Calculated properties

ZrPd2 (I4/mmm, no. 139)
functional: MACE-MPA-0 (machine-learned potential)
formation energy: -0.76 eV per atom

Zn2TaN3 (Cmc21)
functional: AM05
formation energy: -0.67 eV per atom

Ta2MoWC2 (P3m1, no. 156)
functional: HSE06
remark: doubtful: it includes the strain energy of another functional's geometry
formation energy: -0.41 eV per atom

CsHF2 (R-3m, no. 166)
functional: PBEsol
formation energy: -2.32 eV per atom
experimental value: CsHF2 (I4/mcm): formation enthalpy = -923.9 kJ/mol (298.15 K, evaluated thermochemical table)